First-principles data

Q: What does PBEsol give for La2CdCuSi2 (space group P-6m2) (remark: doubtful: two programs disagree under PBEsol)?
A: The c-axis Drude plasma frequency is 2.104 eV.

Task: estimate the r2SCAN result for trigonal magnesium yttrium gallium germanide (MgYGaGe₂) (space group P3m1, No. 156) (remark: doubtful).
Answer: c-axis Drude plasma frequency 1.545 eV

Task: estimate the r2SCAN result for tetragonal intermetallic W₂NbRu₂Cu (space group P4mm, No. 99) (on the lattice of Ta2NbRu2Cu) (remark: doubtful).
Answer: c-axis Drude plasma frequency 2.345 eV and c-axis resistivity–mean free path product 28.18 10⁻¹⁶ Ω m²

Q: What does r2SCAN give for tetragonal yttrium tin nitride (Y₂SnN₂) (space group I4/mmm, No. 139) (remark: doubtful)?
A: The c-axis Drude plasma frequency is 1.467 eV and the product of resistivity and electron mean free path, averaged over directions is 25.94 10⁻¹⁶ Ω m².

Q: What does r2SCAN give for hexagonal intermetallic RhSn (space group P6₃/mmc, No. 194) (remark: doubtful)?
A: The c-axis Drude plasma frequency is 4.229 eV and the c-axis resistivity–mean free path product is 22.95 10⁻¹⁶ Ω m².

Task: estimate the PBEsol result for tetragonal intermetallic ZrAu₂Zn (space group P4/mmm, No. 123) (remark: doubtful).
Answer: c-axis Drude plasma frequency 5.268 eV

Q: What does r2SCAN give for hexagonal intermetallic Ba₂CuZnGa₂ (space group P-6m2, No. 187) (remark: doubtful)?
A: The c-axis Drude plasma frequency is 1.686 eV and the c-axis resistivity–mean free path product is 45.31 10⁻¹⁶ Ω m².

Q: What does r2SCAN give for rhombohedral intermetallic Ba₂ZnAl (space group R3m, No. 160) (remark: doubtful)?
A: The c-axis Drude plasma frequency is 1.724 eV and the c-axis resistivity–mean free path product is 45.09 10⁻¹⁶ Ω m².

Task: estimate the r2SCAN result for V2Ga (space group I4/mmm) (on the lattice of V2Al) (remark: doubtful).
Answer: c-axis Drude plasma frequency 2.030 eV

Task: estimate the PBEsol result for rhombohedral Sc₂GeTe (space group R3m, No. 160).
Answer: c-axis Drude plasma frequency 2.937 eV, product of resistivity and electron mean free path, averaged over directions 37.33 10⁻¹⁶ Ω m², bulk resistivity × MFP, basal plane 41.06 10⁻¹⁶ Ω m², c-axis resistivity–mean free path product 31.58 10⁻¹⁶ Ω m², total-energy difference E − E_P63/mmc 84.63 meV per atom and ν_VRH 0.291

Task: estimate the r2SCAN result for tetragonal intermetallic MgZr₂Au₃ (space group P4/mmm, No. 123) (remark: doubtful).
Answer: c-axis Drude plasma frequency 4.435 eV

Task: estimate the r2SCAN result for rhombohedral intermetallic SrNiCuZn (space group R3m, No. 160) (remark: doubtful).
Answer: c-axis Drude plasma frequency 2.445 eV and c-axis resistivity–mean free path product 41.18 10⁻¹⁶ Ω m²

Task: estimate the PBEsol result for tetragonal intermetallic TiRh₂Zn (space group P4/mmm, No. 123) (remark: doubtful).
Answer: c-axis Drude plasma frequency 1.102 eV and c-axis resistivity–mean free path product 122.5 10⁻¹⁶ Ω m²

Task: estimate the r2SCAN result for NbNi2Al (space group P4/mmm) (remark: doubtful).
Answer: c-axis Drude plasma frequency 4.965 eV

Task: estimate the r2SCAN result for rhombohedral intermetallic MgLaPd₂ (space group R-3m, No. 166) (remark: doubtful).
Answer: c-axis Drude plasma frequency 3.063 eV

Q: What does PBEsol give for rhombohedral intermetallic BaAu₂Ga (space group R-3m, No. 166) (on the lattice of BaCu2Ga) (remark: doubtful)?
A: The c-axis Drude plasma frequency is 3.365 eV.

Task: estimate the PBEsol result for BaCu2Sn (space group R-3m) (remark: doubtful).
Answer: c-axis Drude plasma frequency 2.709 eV

Q: What does PBEsol give for orthorhombic intermetallic CuPtAl₂ (space group Cmmm, No. 65) (remark: doubtful: it relaxed to a cell whose proportions differ from the given one's by over 8%)?
A: The c-axis Drude plasma frequency is 7.976 eV, the product of resistivity and electron mean free path, averaged over directions is 9.571 10⁻¹⁶ Ω m², the bulk resistivity × MFP, basal plane is 9.978 10⁻¹⁶ Ω m², the c-axis resistivity–mean free path product is 8.850 10⁻¹⁶ Ω m², the ν_VRH is 0.366 and the longitudinal sound velocity v_l (polycrystalline) is 4.951 km s⁻¹.

Q: What does PBEsol give for SrAgZnGa (space group R3m) (on the lattice of SrPdZnGa) (remark: doubtful)?
A: The c-axis Drude plasma frequency is 3.088 eV and the c-axis resistivity–mean free path product is 33.57 10⁻¹⁶ Ω m².

Q: What does r2SCAN give for tetragonal hafnium gallium antimonide (Hf₂GaSb₃) (space group P-4m2, No. 115) (on the lattice of Hf2SnSb3) (remark: doubtful)?
A: The c-axis Drude plasma frequency is 2.264 eV and the c-axis resistivity–mean free path product is 55.42 10⁻¹⁶ Ω m².

Task: estimate the r2SCAN result for BaCaCd2Ag2 (space group P-3m1) (on the lattice of BaCaAu2Ag2) (remark: doubtful).
Answer: c-axis Drude plasma frequency 2.749 eV and c-axis resistivity–mean free path product 31.02 10⁻¹⁶ Ω m²

Task: estimate the r2SCAN result for rhombohedral intermetallic Sr₂AuAl (space group R3m, No. 160) (remark: doubtful).
Answer: c-axis Drude plasma frequency 2.935 eV

Task: estimate the PBEsol result for tetragonal intermetallic LaY₃Ag₂ (space group P4/mmm, No. 123) (remark: doubtful).
Answer: c-axis Drude plasma frequency 3.019 eV

Q: What does r2SCAN give for HfPdZn2 (space group P4/mmm) (remark: doubtful)?
A: The c-axis Drude plasma frequency is 4.126 eV.

Q: What does r2SCAN give for tetragonal intermetallic TaNi₂Cu (space group I-4m2, No. 119) (on the lattice of ZrNi2Cu) (remark: doubtful)?
A: The c-axis Drude plasma frequency is 2.004 eV.

Task: estimate the r2SCAN result for tetragonal yttrium niobium germanide (YNb₂Ge₂) (space group I4/mmm, No. 139) (on the lattice of YV2Ge2) (remark: doubtful).
Answer: c-axis Drude plasma frequency 3.235 eV

Task: estimate the r2SCAN result for rhombohedral platinum cobalt oxide (PtCoO₂) (space group R-3m, No. 166) (remark: doubtful: two programs disagree under PBEsol).
Answer: c-axis Drude plasma frequency 0.127 eV and c-axis resistivity–mean free path product 32180 10⁻¹⁶ Ω m²

Q: What does PBEsol give for rhombohedral iridium palladium oxide (IrPdO₂) (space group R-3m, No. 166) (remark: doubtful: two programs disagree under PBEsol)?
A: The c-axis Drude plasma frequency is 0.763 eV and the c-axis resistivity–mean free path product is 342.8 10⁻¹⁶ Ω m².

Task: estimate the r2SCAN result for tetragonal ScGeSb (space group P4/nmm, No. 129) (remark: doubtful).
Answer: c-axis Drude plasma frequency 3.225 eV

As measured, PdCoO2 (R-3m) has a plasma energy of 0.285 eV (along c, at room temperature, from a fit to reflectance spectra, on a single crystal).
Q: What does PBEsol give for PdCoO₂ delafossite (remark: doubtful: two programs disagree under PBEsol)?
A: The c-axis Drude plasma frequency is 0.353 eV and the c-axis resistivity–mean free path product is 1747 10⁻¹⁶ Ω m².

Q: What does r2SCAN give for tetragonal calcium lanthanum indium nitride (CaLa₂InN) (space group P4/mmm, No. 123) (remark: doubtful)?
A: The c-axis Drude plasma frequency is 1.579 eV.

Task: estimate the PBEsol result for SrNiCuAl (space group R3m) (remark: doubtful).
Answer: c-axis Drude plasma frequency 3.043 eV and c-axis resistivity–mean free path product 27.48 10⁻¹⁶ Ω m²